Calculated properties

[r²SCAN] CdMgSSe (space group Pmm2): electron effective mass = 0.20 m_e
[GGA-PBE] Ba3HfZr2O9 (space group Cmmm), biaxial ε_∥ = -1%, (001) plane: computed band gap = 3.22 eV
[GGA-PBEsol] Sn3Ge2SiN8 (space group C2/m), under uniaxial strain of +1% in the [001] direction: electron effective mass = 0.15 m_e
[HSE] yttrium antimonide (space group F-43m): computed band gap = 2.16 eV
[MACE-MPA-0 (machine-learned potential)] GaSc2N3 (space group P-3m1): formation energy = -1.32 eV/atom
[GGA-PBEsol] Ti2CN (space group R-3m), at 10 gigapascals: volume = 9.3 Å³/atom
[DFT-LDA] MgCo2 (space group P63/mmc), spins alternating (11-20) planes: density = 6.668 g/cm³, mean distance to the nearest neighbour = 2.425 Å
[GGA-PBEsol] Ti2SiGe (space group P-6m2), biaxial ε_∥ = -1.6%, (0001) plane: volume = 16.7 Å³/atom
[MS2] AgCu2Al (space group Cmmm): density of states within about 0.2 eV of the Fermi level = 0.285 states/eV per atom, mean Fermi velocity = 9.845 10⁵ m/s
[PET-MAD-S 1.6 (machine-learned potential)] ZrVMoSi6 (space group P2): volume = 14.0 Å³/atom
[PBE+U] SrDyMn2O5 (space group P4/nmm): volume = 13.2 Å³/atom
[PBE+D3(BJ)] cubic perovskite lanthanum aluminate, biaxial ε_∥ = +0.5%, (001) plane: volume = 11.0 Å³/atom [measured: unstrained LaAlO3 (Pm-3m): volume = 11.08 Å³/atom (diffraction)]
[MACE-MPA-0 (machine-learned potential)] ZrS2, sheet, +1% biaxial strain in its plane: lowest optical phonon at the zone centre (negative if imaginary) = 158.6 cm⁻¹
[DFT-LDA] fcc ruthenium: density of states within about 0.2 eV of the Fermi level = 1.015 states/eV per atom, mean Fermi velocity = 7.173 10⁵ m/s, shear modulus (Hill average) = 216.9 GPa, Young's modulus (Hill average) = 541.4 GPa, elastic constant C11 = 551.2 GPa, elastic constant C12 = 261.9 GPa [measured: Ru (P63/mmc): shear modulus = 172.6 GPa; Ru (hcp, P63/mmc): Young's modulus = 422 GPa]
[SCAN] In6NP3Sb2 (space group P3m1): density of states within about 0.4 eV of the Fermi level = 0.076 states/eV per atom
[GGA-PBE] L12 Fe3Pt, at 9 gigapascals: volume = 12.4 Å³/atom [measured: Fe3Pt (Pm-3m) at ambient pressure: volume = 14.49 Å³/atom (diffraction)]